Computed values

1. VNb4 (space group #166): PET-OMAD-S (machine-learned potential) C44 29.03 GPa, ν_VRH 0.443, longitudinal wave speed cL in a polycrystal 4.514 km/s, polycrystalline transverse sound velocity 1.448 km/s, ΘD (elastic) 192.1 K [expt.: V0.2Nb0.8 (alloy, Im-3m): Debye temperature = 275 K (calorimetric, low-temperature specific heat)]
2. In3Al2N2Sb3 (space group #160): MACE-MPA-0 (machine-learned potential) C44 17.95 GPa, ν_VRH 0.371, longitudinal wave speed cL in a polycrystal 3.829 km/s, polycrystalline transverse sound velocity 1.736 km/s, ΘD (elastic) 199.7 K
3. Sr2In2O5 (space group #121): MACE-MPA-0 (machine-learned potential) C44 39.17 GPa, ν_VRH 0.352, longitudinal wave speed cL in a polycrystal 5.054 km/s, polycrystalline transverse sound velocity 2.414 km/s, ΘD (elastic) 315.9 K
4. BaPt3Ni2 (space group #191): MACE-MPA-0 (machine-learned potential) C44 60.26 GPa, ν_VRH 0.312, longitudinal wave speed cL in a polycrystal 4.007 km/s, polycrystalline transverse sound velocity 2.093 km/s, ΘD (elastic) 265.8 K
5. Ca2Cu3Si (space group #166): PET-MAD-S 1.6 (machine-learned potential) C44 29.16 GPa, ν_VRH 0.283, longitudinal wave speed cL in a polycrystal 5.008 km/s, polycrystalline transverse sound velocity 2.755 km/s, ΘD (elastic) 355.2 K
6. NbCoNiSi2 (space group #119): PET-OMat-S (machine-learned potential) C44 90.51 GPa, ν_VRH 0.301, longitudinal wave speed cL in a polycrystal 6.733 km/s, polycrystalline transverse sound velocity 3.594 km/s, ΘD (elastic) 509.2 K
7. CoAlSb (space group F-43m): GGA-PBEsol C44 61.36 GPa, ν_VRH 0.301, longitudinal wave speed cL in a polycrystal 5.533 km/s, polycrystalline transverse sound velocity 2.950 km/s, ΘD (elastic) 385.9 K
8. InAl3As3Bi (space group #156): GGA-PBEsol C44 23.13 GPa, ν_VRH 0.296, longitudinal wave speed cL in a polycrystal 4.356 km/s, polycrystalline transverse sound velocity 2.343 km/s, ΘD (elastic) 262.1 K
9. Mg2AgAl (space group #194): PET-OMat-S (machine-learned potential) C44 27.38 GPa, ν_VRH 0.260, longitudinal wave speed cL in a polycrystal 5.131 km/s, polycrystalline transverse sound velocity 2.921 km/s, ΘD (elastic) 359.0 K
10. MgCaTe2 (space group #123): BLYP C44 26.06 GPa, ν_VRH 0.233, longitudinal wave speed cL in a polycrystal 4.297 km/s, polycrystalline transverse sound velocity 2.537 km/s, ΘD (elastic) 264.8 K
11. GeAlSbSe (space group P3m1): SevenNet-0+D3(BJ) (machine-learned potential) C44 10.50 GPa, ν_VRH 0.362
12. Sr2K2NiO2Se2 (space group I4/mmm): r²SCAN (remark: doubtful) C44 27.08 GPa, ν_VRH 0.256
13. ordered Sn0.5Ge2.5Pb2 (space group #160): PET-MAD-S 1.6 (machine-learned potential) C44 16.80 GPa, ν_VRH 0.320, longitudinal wave speed cL in a polycrystal 3.221 km/s, polycrystalline transverse sound velocity 1.656 km/s, ΘD (elastic) 174.6 K
14. CsRb2ReO4 (space group #82): MACE-MPA-0+D3(BJ) (machine-learned potential) C44 9.26 GPa, ν_VRH 0.343, longitudinal wave speed cL in a polycrystal 3.088 km/s, polycrystalline transverse sound velocity 1.510 km/s, ΘD (elastic) 180.2 K
15. LaCu3Al2 (space group #191): PET-OMat-S (machine-learned potential) C44 57.07 GPa, ν_VRH 0.294, longitudinal wave speed cL in a polycrystal 4.819 km/s, polycrystalline transverse sound velocity 2.605 km/s, ΘD (elastic) 336.4 K
16. GdSc3In2N6 (space group #156): PET-OMat-S (machine-learned potential) C44 95.61 GPa, ν_VRH 0.241, longitudinal wave speed cL in a polycrystal 6.907 km/s, polycrystalline transverse sound velocity 4.037 km/s, ΘD (elastic) 572.0 K
17. LaPtP (space group #187): PET-OMAD-S (machine-learned potential) C44 52.11 GPa, ν_VRH 0.309, longitudinal wave speed cL in a polycrystal 4.480 km/s, polycrystalline transverse sound velocity 2.354 km/s, ΘD (elastic) 286.2 K
18. Ba3La (space group #123): PET-MAD-S 1.6 (machine-learned potential) C44 11.40 GPa, ν_VRH 0.258, longitudinal wave speed cL in a polycrystal 2.084 km/s, polycrystalline transverse sound velocity 1.190 km/s, ΘD (elastic) 104.2 K
19. KGaSi (space group #194): PET-MAD-S 1.6+D3(BJ) (machine-learned potential) C44 19.24 GPa, ν_VRH 0.185, longitudinal wave speed cL in a polycrystal 5.180 km/s, polycrystalline transverse sound velocity 3.220 km/s, ΘD (elastic) 356.9 K
20. K4Na2AsBi (space group #187): SevenNet-l3i5 (machine-learned potential) C44 6.87 GPa, ν_VRH 0.290, longitudinal wave speed cL in a polycrystal 2.835 km/s, polycrystalline transverse sound velocity 1.542 km/s, ΘD (elastic) 153.7 K
21. Y2PdAg (space group #225): GGA-PBEsol C44 33.18 GPa, ν_VRH 0.346, longitudinal wave speed cL in a polycrystal 4.146 km/s, polycrystalline transverse sound velocity 2.011 km/s, ΘD (elastic) 240.9 K
22. MgY2Cd (space group P4mm): PET-OMat-S (machine-learned potential) C44 36.19 GPa, ν_VRH 0.271, longitudinal wave speed cL in a polycrystal 3.807 km/s, polycrystalline transverse sound velocity 2.135 km/s, ΘD (elastic) 234.8 K
23. Ba4N2FI (space group #166): PET-MAD-S 1.6 (machine-learned potential) C44 24.01 GPa, ν_VRH 0.267, longitudinal wave speed cL in a polycrystal 3.637 km/s, polycrystalline transverse sound velocity 2.050 km/s, ΘD (elastic) 225.5 K
24. LaPbO2Br (space group #107): MACE-MPA-0 (machine-learned potential) C44 10.85 GPa, ν_VRH 0.261, longitudinal wave speed cL in a polycrystal 3.059 km/s, polycrystalline transverse sound velocity 1.741 km/s, ΘD (elastic) 203.7 K